{"compound": "Al6Ga2Ir", "space_group": "P-62m, #189", "method": "PBEsol", "heat of formation [eV atom⁻¹]": -0.28}
{"compound": "N3OSTi4", "space_group": "Cm, #8", "system": "-0.8% (001) biaxial strain", "method": "PBEsol", "V/N [Å³/atom]": 11.3}
{"compound": "AsB2GaN2", "space_group": "Fmm2, #42", "system": "keeping the AlB2N2As lattice", "method": "HSE06", "theoretical VBM–CBM gap [eV]": 1.22}
{"compound": "Co4PSi3Y2", "space_group": "P4mm, #99", "system": "non-spin-polarized", "method": "HSE06", "theoretical VBM–CBM gap [eV]": 0.00}
{"compound": "Co3Ni4Pt", "space_group": "P4/mmm, #123", "method": "PBEsol", "DOS near E_F (about ±0.2 eV) [states/eV per atom]": 1.242, "spin polarisation of the electronic states near the Fermi level [%]": -68.98, "maximum spin magnetic moment on a single atom [Bohr magnetons]": 1.714}
{"compound": "MoNbCo2Si4", "space_group": "P-4m2", "method": "HSE06", "theoretical VBM–CBM gap [eV]": 0.00}
{"compound": "AgGe2Zr", "space_group": "P4/nmm, #129", "method": "PET-OMat-S (machine-learned potential)", "elastic modulus C44 [GPa]": 57.30, "Poisson's ratio (Voigt–Reuss–Hill average)": 0.285, "longitudinal wave velocity of the polycrystalline aggregate [km/s]": 4.556, "polycrystalline transverse sound velocity [km/s]": 2.499, "elastic Debye temperature θ_D [K]": 314.3}
{"compound": "CuHf2IrTi2", "space_group": "P4/mmm, #123", "system": "-1.2% (001) biaxial strain", "method": "r2SCAN", "V/N [Å³/atom]": 16.7}
{"compound": "C18H16Cl2N4O2Te2", "space_group": "P-1, #2", "method": "HSE06+D3", "theoretical min. direct gap [eV]": 2.395, "hole conductivity effective mass (directional harmonic mean) [mₑ]": 2.525}
{"compound": "AlNb2TaV2", "space_group": "C2/m, #12", "system": "+4.5% shear deformation between [001] and [010]", "method": "r2SCAN", "mean nearest-neighbour (NN) spacing [Å]": 2.639, "minimum first-shell distance around Ta [Å]": 2.507, "maximum distance from Ta to its first-shell neighbors [Å]": 3.078}
{"compound": "Fr3HI2", "space_group": "P-3m1, #164", "method": "HSEsol", "lowest optical phonon frequency at Γ (imaginary shown as negative) [1/cm]": 25.12}
{"compound": "In6O12W", "space_group": "R-3, #148", "system": "uniaxially strained by +2.4% along [0001]", "method": "TPSS", "V/N [Å³/atom]": 12.7, "lab value": "unstrained In6O12W (R-3): volume = 12.19 Å³/atom (diffraction)"}
{"compound": "AlBZr2", "space_group": "R-3m, #166", "method": "TASK", "DOS near E_F (about ±0.2 eV) [states/eV per atom]": 0.484, "⟨v_F⟩ [10⁵ m/s]": 4.560}
{"compound": "Cu2HfTe3", "space_group": "C2/m, #12", "system": "uniaxially strained by -3.6% along [100]", "method": "r2SCAN", "V/N [Å³/atom]": 24.5, "lab value": "unstrained Cu2HfTe3 (C2/m): volume = 24.42 Å³/atom (diffraction)"}
{"compound": "Al4LiMg", "space_group": "F-43m, #216", "method": "MACE-MPA-0 (machine-learned potential)", "remark": "without LO-TO splitting", "highest-frequency Γ mode without LO–TO splitting [1/cm]": 280}
{"compound": "C5FeO5", "space_group": "C2/c, #15", "method": "TASK", "remark": "doubtful", "conduction-band effective mass [mₑ]": 4.83}